## α-FeBiO₃
rVV10 results
elastic constant C33: 137 GPa
elastic constant C44: 33.6 GPa
elastic constant C66: 43.0 GPa
observed: C44 = 40 GPa (by acoustic pump-probe spectroscopy, on a single crystal)

## skutterudite Ru₄PrP₁₂
optB88-vdW results
elastic constant C33: 289 GPa
elastic constant C44: 100 GPa
elastic constant C66: 100 GPa

## dolomite (CaMgC₂O₆)
AM05 results
elastic constant C33: 106 GPa
elastic constant C44: 38.4 GPa
elastic constant C66: 64.0 GPa
observed: C33 = 113 GPa (dolomite, 298 K), C44 = 39.8 GPa (ultrasonic)

## matlockite-type BaClF
vdW-DF-cx results
elastic constant C33: 67.6 GPa
elastic constant C44: 21.1 GPa
elastic constant C66: 26.1 GPa
observed: C33 = 65.6 GPa (sound velocities), C44 = 20.4 GPa (sound velocities), C66 = 23.8 GPa (sound velocities)

## α-Bi₂Mg₃
HSE06+D3 results
elastic constant C33: 88.1 GPa
elastic constant C44: 20.5 GPa
elastic constant C66: 18.4 GPa

## kagome metal Bi₅Ti₃Cs
vdW-DF2 results
elastic constant C33: 19.6 GPa
elastic constant C44: 8.3 GPa
elastic constant C66: 16.7 GPa

## filled skutterudite Fe₄CeP₁₂
DFT-LDA results
elastic constant C33: 402 GPa
elastic constant C44: 140 GPa
elastic constant C66: 140 GPa

## ErVO4 (space group I41/amd)
MS2 results
elastic constant C33: 323 GPa
elastic constant C44: 47.7 GPa
elastic constant C66: 20.9 GPa
observed: C33 = 313 GPa (Brillouin scattering), C44 = 50.1 GPa (Brillouin scattering), C66 = 17.7 GPa (Brillouin scattering)

## chromite (Cr₂FeO₄)
HSE06+D3 results
remark: D3 may have made this false
elastic constant C33: 266 GPa
elastic constant C44: 90.5 GPa
elastic constant C66: 90.5 GPa
observed: C44 = 116.7 GPa (chromite, single crystal, 298 K)

## C15 Laves phase V₂Ta
revTPSS results
elastic constant C33: 278 GPa
elastic constant C44: 34.0 GPa
elastic constant C66: 34.0 GPa

## Bi₂Ge₃O₉ (space group P6₃/m)
vdW-DF2 results
elastic constant C33: 66.8 GPa
elastic constant C44: 25.8 GPa
elastic constant C66: 35.5 GPa

## hexagonal WC (space group P6̄m2)
vdW-DF2 results
elastic constant C33: 835 GPa
elastic constant C44: 251 GPa
elastic constant C66: 209 GPa
observed: C33 = 972 GPa (single crystal), C44 = 328 GPa (single crystal, ultrasonic pulse-echo)

## hcp Zr
vdW-DF3-opt2 results
elastic constant C33: 170 GPa
elastic constant C44: 22.5 GPa
elastic constant C66: 39.7 GPa
observed: C33 = 164.8 GPa (single crystal, ultrasonic), C44 = 32 GPa (hcp, single crystal, 298 K), C66 = 43.2 GPa (α, single crystal, 73 K)

## antifluorite Mg2Sn (space group Fm-3m)
BEEF-vdW results
elastic constant C33: 68.5 GPa
elastic constant C44: 32.2 GPa
elastic constant C66: 32.2 GPa
observed: C44 = 36.6 GPa

## CuBiOSe (space group P4/nmm)
revPBE+D3 results
elastic constant C33: 103 GPa
elastic constant C44: 41.6 GPa
elastic constant C66: 49.6 GPa

## orthorhombic NiSi (space group Pnma)
B3LYP results
elastic constant C33: 239 GPa
elastic constant C44: 113 GPa
elastic constant C66: 114 GPa

## cubic BAs (space group F-43m)
optB88-vdW results
elastic constant C33: 265 GPa
elastic constant C44: 144 GPa
elastic constant C66: 144 GPa
observed: C44 = 149 GPa (zinc blende, single crystal, 300 K, picosecond ultrasonics with literature bulk modulus)

## rutile MgF₂ (space group P4₂/mnm)
vdW-DF3-opt2 results
elastic constant C33: 198 GPa
elastic constant C44: 53.3 GPa
elastic constant C66: 95.3 GPa
observed: C33 = 199 GPa (tetragonal, single crystal, 298 K), C44 = 56.4 GPa (tetragonal, single crystal, 298 K), C66 = 97.8 GPa (single crystal, 298 K, ultrasonic pulse)

## rock-salt TaC
r2SCAN+D3 results
elastic constant C33: 778 GPa
elastic constant C44: 194 GPa
elastic constant C66: 194 GPa
observed: C44 = 153 GPa (B1, single crystal, ultrasonics)

## gillespite I (FeBaSi₄O₁₀)
BLYP results
elastic constant C33: 88.6 GPa
elastic constant C44: 15.8 GPa
elastic constant C66: 38.3 GPa

## pyrochlore Ti₂Y₂O₇
optB86b-vdW results
elastic constant C33: 345 GPa
elastic constant C44: 100 GPa
elastic constant C66: 100 GPa
observed: C44 = 97.2 GPa (at room temperature, by resonant ultrasound spectroscopy, on a single crystal)

## D03 AlFe₃
rev-vdW-DF2 results
elastic constant C33: 226 GPa
elastic constant C44: 146 GPa
elastic constant C66: 146 GPa
observed: C44 = 131.7 GPa

## FeAl (space group Pm-3m)
revPBE+D3 results
elastic constant C33: 285 GPa
elastic constant C44: 163 GPa
elastic constant C66: 163 GPa

## ferroelectric NaNO₂
HSE06+D3 results
elastic constant C33: 73.0 GPa
elastic constant C44: 15.0 GPa
elastic constant C66: 10.4 GPa

## rock-salt LiH
PBE0 results
elastic constant C33: 87.0 GPa
elastic constant C44: 51.1 GPa
elastic constant C66: 51.1 GPa
observed: C44 = 46.2 GPa (NaCl type, single crystal, 298 K, 7Li isotope, ultrasonic)

## B2 CoTi
r2SCAN+D4 results
elastic constant C33: 281 GPa
elastic constant C44: 92.4 GPa
elastic constant C66: 92.4 GPa
observed: C44 = 68 GPa (rectangular parallelepiped resonance)

## zircon-type VTbO₄
PBE0 results
elastic constant C33: 331 GPa
elastic constant C44: 49.7 GPa
elastic constant C66: 17.7 GPa
observed: C66 = 13.1 GPa

## Na (space group Im-3m)
optB88-vdW results
elastic constant C33: 8.8 GPa
elastic constant C44: 6.3 GPa
elastic constant C66: 6.3 GPa
observed: C44 = 4.19 GPa (cubic, single crystal, 299 K)

## karrooite (MgTi2O5) (space group Cmcm)
PBE+D3 results
elastic constant C33: 250 GPa
elastic constant C44: 76.6 GPa
elastic constant C66: 50.6 GPa

## scheelite-type BaWO4 (space group I41/a)
r2SCAN+rVV10 results
elastic constant C33: 88.7 GPa
elastic constant C44: 29.8 GPa
elastic constant C66: 39.5 GPa

## gamma-Ge₃N₄ (space group Fd3̄m)
revPBE results
elastic constant C33: 333 GPa
elastic constant C44: 207 GPa
elastic constant C66: 207 GPa

## CaZn2 (space group Imma)
AM05 results
elastic constant C33: 72.9 GPa
elastic constant C44: 23.8 GPa
elastic constant C66: 17.6 GPa